First-principles data

Measurements on unstrained TiRu (B2, Pm-3m) find a band gap of 0 eV (a metal, no gap). At the GGA-PBEsol level, B2 TiRu (Pm-3m) (+0.8% biaxial strain in the (110) plane) shows a calculated band gap of 0.00 eV.
According to mBJ, AlInO$_6$Sc$_2$ (R3) (-1% biaxial strain in the (0001) plane) (remark: doubtful) has a m$_h$* (harmonic average over directions) of 2.263 m_e.
At the HSEsol level, As$_4$Na$_4$SbTa (I222) shows a calculated direct band gap of 1.741 eV.
At the GGA-PBEsol level, Co$_4$GeSi$_3$ (R3) (+1.12% shear strain between [11-20] and [0001]) shows a calculated band gap of 0.00 eV.
In experiments on unstrained HfO2 (tetragonal, P42/nmc), the density is 10010 kg/m³. According to GGA-PBEsol, ferroelectric orthorhombic HfO$_2$ (-1.6% uniaxial strain along [010]) has a lattice parameter a of 5.233 Å, a unit-cell parameter b of 4.918 Å, a c-axis length of 5.041 Å, a mass density of 10.78 g cm⁻³, a mean NN distance of 2.045 Å and a distance from hafnium to the closest atom in its first coordination shell of 2.015 Å.
At the BLYP level, AsSiW (P4/nmm) (on the lattice of TaSiAs) shows a DOS within ~0.2 eV of E$_F$ of 0.564 states/eV per atom.
At the GGA-PBEsol level, LuSe (P63mc) shows a density of states at the Fermi energy of 1.422 states/eV per atom, an avg. Fermi velocity v$_F$ of 2.537 10⁵ m/s and a total energy with respect to the NaCl-type structure of 514.9 meV per atom.
At the LAK level, Al4AsSb3 (Cmmm) (at 6 GPa) shows an average volume per atom of 19.6 A^3/atom.
At the Tersoff (force field) level, C$_3$Si (P-4m2) (+2% biaxial strain in the (001) plane) shows an average volume per atom of 9.0 A^3/atom.
At the LDA level, GaMn$_6$N$_2$Zn (Fm-3m) shows an average volume per atom of 10.1 A^3/atom.
According to PBE+D3(BJ), Al$_2$B$_3$Sb$_5$ (C2) has a m$_e$* of 0.30 m_e.
At the GGA-PBEsol level, ZnS (P63mc) (+1.6% biaxial strain in the (0001) plane) shows an out-of-plane strain normal to (0001) of -1.014 %.
According to PBE0, CdMgTe$_2$ (P3m1) has a calculated band gap of 2.89 eV.
At the r²SCAN+D3(BJ) level, Ti2SeTe3 (P21/m) shows an average volume per atom of 26.3 A^3/atom.
According to GGA-PBEsol, B$_4$La$_2$Pt$_3$Ru$_3$ (P6/mmm) (-1% biaxial strain in the (10-10) plane) has a DOS within ~0.4 eV of E$_F$ of 0.458 states/eV per atom, an energy difference ΔE with respect to the unstrained lattice of 2.781 meV per atom and an average in-plane normal stress (+ tensile, − compressive) of -3.357 GPa.
At the GGA-PBEsol level, PbF2 (P42/mnm) shows a total energy with respect to the Pnma structure of 62.79 meV per atom.
According to GGA-PBE, MgTe$_2$Zn (P3m1) has a ΔE$_f$ of -0.65 eV per atom.
At the EAM (force field) level, CoNi2Pd (P3m1) shows a B$_0$ of 152 GPa.
According to GGA-PBE, Hf$_2$N$_3$Ti (Immm) (-0.8% biaxial strain in the (001) plane) has a DOS within ~0.2 eV of E$_F$ of 0.383 states/eV per atom, an energy difference ΔE with respect to the unstrained lattice of 2.466 meV per atom and an average in-plane normal stress (+ tensile, − compressive) of -4.319 GPa.
At the GGA-PBE level, Ge$_2$Se$_3$Sn$_2$Te$_3$ (Cm) shows a calculated band gap of 0.00 eV.
At the r²SCAN level, Na$_2$O$_5$Si$_2$ (Ccc2) (+1% biaxial strain in the (001) plane, other dimensions held) shows a mean NN distance of 1.770 Å, a distance from oxygen to the closest atom in its first coordination shell of 1.591 Å and a maximum first-shell bond length around oxygen of 1.649 Å.
At the vdW-DF-cx level, N$_2$SiZn (P3m1) (+0.75% biaxial strain in the (0001) plane) shows an average volume per atom of 10.7 A^3/atom.
According to GGA-PBEsol, CaO$_4$Zn$_3$ (I-42m) (+1% uniaxial strain along [100]) has a m$_h$* (harmonic average over directions) of 1.040 m_e, an energy difference ΔE with respect to the unstrained lattice of 0.179 meV per atom and a uniaxial stress σ (positive in tension) of 0.495 GPa.
Experiment gives unstrained O2Si (P3221) a highest zone-centre phonon of 1157 cm⁻¹ (1.5 K, infrared reflectivity fit). At the GGA-PBE level, α-quartz O$_2$Si (P3$_2$21) (-3% biaxial strain in the (0001) plane) (remark: without LO-TO splitting) shows a maximum zone-center phonon frequency (no LO-TO splitting) of 1131 cm-1.